GGA-PBEsol gives ScGaAl2N4 [Pm] an electron effective mass of 0.28 m_0.

GGA-PBE gives FeCoAu [Pmm2] a net magnetization of 1.50 μB per atom.

GGA-PBEsol predicts that Ti2NbWCo8 [Pmm2] (-1% biaxial strain parallel to (010)) has a calculated band-gap energy of 0.00 eV.

LDA predicts that chlorargyrite (silver chloride) (+1.6% [001] uniaxial strain) has a mean high-frequency relative permittivity of 5.373, an isotropically averaged refractive index n(λ → ∞) of 2.318 and a birefringence Δn (ne − no) of -0.041. Experiment gives unstrained AgCl (Fm-3m) an electronic permittivity of 4.04 (square of refractive index) and a refractive index of 2.0105 (at 1500 nm, 297.05 K).

PET-MAD-S 1.6 (machine-learned potential) predicts that Sn2GeS3 [P-3m1] (remark: without LO-TO splitting) has a highest-frequency Γ mode without LO–TO splitting of 233 cm-1.

PET-OMAD-S (machine-learned potential) predicts that Ag6PAs [P4/mmm] has a formation enthalpy of 0.12 eV per atom.

GGA-PBEsol predicts that Au2NiIn [Pmmm] has an atomic volume of 16.0 Å^3/atom.

r²SCAN predicts that zinc selenide has an atomic volume of 22.6 Å^3/atom. Measurements on ZnSe (F-43m) find a volume of 22.55 Å³/atom (diffraction).